With LDA, we obtain for half-Heusler TiPtGe [F-43m] (at p = 3 GPa) a volume of 16.6 Å³ per atom. Calculations on layered LiCoO2 [R-3m] (at 6 GPa) with revTPSS yield a volume of 7.7 Å³ per atom. Measurements on LiCoO2 (R-3m) at ambient pressure find a volume of 8.06 Å³/atom (diffraction).